FeNbO6V (P1, No. 1) was studied in PBEsol, where its mean atomic volume equals 11.6 Å^3/atom.
In experiments on unstrained AsCu3S4 (Pmn21), the volume is 18.46 Å³/atom (diffraction). Within PBEsol, enargite (AsCu3S4) ((100) biaxial strain, ε = +1%) is found to have a mean atomic volume of 17.9 Å^3/atom.
Fr2H6Pd (Fm-3m, No. 225) (P = 3 GPa) was studied in PET-MAD-S 1.6 (machine-learned potential), where its mean atomic volume equals 19.3 Å^3/atom.
As measured, Cu3Sn (Cmcm) has a volume of 14.29 Å³/atom (293 K, diffraction). Cu3Sn (I4/mmm, No. 139) was studied in HSE06, where its mean atomic volume equals 14.4 Å^3/atom.
Within MACE-MPA-0 (machine-learned potential), W5Mo4 (C2/m) is found to have a mean atomic volume of 15.9 Å^3/atom.
Within rVV10+SOC, Ga3InPSb3 (P3m1, No. 156) (uniaxial strain ∥ [0001]: +2%) is found to have a mean atomic volume of 30.0 Å^3/atom.
CaIrMnSi2 (I-4m2, No. 119) was studied in HSE06, where its mean atomic volume equals 16.8 Å^3/atom.
Within r2SCAN, BaP (P-6m2, No. 187) is found to have a mean atomic volume of 33.8 Å^3/atom.
InLaSb2Te6 (Imm2, No. 44) was studied in SevenNet-l3i5 (machine-learned potential), where its mean atomic volume equals 34.8 Å^3/atom.
Within MACE-MPA-0 (machine-learned potential), Ag3Cu (P4/mmm, No. 123) is found to have a mean atomic volume of 16.5 Å^3/atom.
Within HSE06+D3(BJ), SbScSe3 (P21/m, No. 11) is found to have a mean atomic volume of 24.8 Å^3/atom.
As2Cu2Zr (P-3m1, No. 164) was studied in SG4, where its mean atomic volume equals 16.7 Å^3/atom.
Within HSE06, CuNbNi6 (Cmmm, No. 65) ((001) biaxial strain, ε = -3%) is found to have a mean atomic volume of 11.1 Å^3/atom.
GeTiZn2 (C2/m, No. 12) was studied in HSE06, where its mean atomic volume equals 14.9 Å^3/atom.
In experiments on AuKS (Cmcm), the volume is 26.89 Å³/atom (diffraction). AuKS (Cmcm, No. 63) was studied in LDA, where its mean atomic volume equals 24.7 Å^3/atom.
In the lab, ZrO2 (Fm-3m) shows a volume of 10.99 Å³/atom (diffraction). Within MS-PBEl, cubic ZrO2 (Fm-3m) is found to have a mean atomic volume of 11.1 Å^3/atom.
Within BEEF-vdW, Al2PtSr (R-3m, No. 166) is found to have a mean atomic volume of 23.4 Å^3/atom.
Experiment gives TiIr (P4/mmm) a volume of 14.74 Å³/atom (diffraction). TiIr (P4/mmm) was studied in optB88-vdW, where its mean atomic volume equals 15.1 Å^3/atom.
AgCaSe4SrY (P2/m, No. 10) was studied in r2SCAN, where its mean atomic volume equals 26.3 Å^3/atom.
Within HSE06, BaGaOSr2 (P4/mmm, No. 123) is found to have a mean atomic volume of 28.7 Å^3/atom.
ZnAlSbSe (R3m) was studied in PBEsol, where its mean atomic volume equals 25.9 Å^3/atom.
Within r2SCAN, ordered Ge0.25Si0.75 (P-6m2, No. 187) is found to have a mean atomic volume of 20.7 Å^3/atom.
Experimentally, unstrained Pt3V (Pm-3m) has a volume of 14.49 Å³/atom (diffraction). L12 Pt3V (uniaxial strain ∥ [111]: -2%) was studied in PET-OMat-S (machine-learned potential), where its mean atomic volume equals 14.9 Å^3/atom.
Within PBEsol, GeO4Ti (I-4m2, No. 119) is found to have a mean atomic volume of 11.1 Å^3/atom.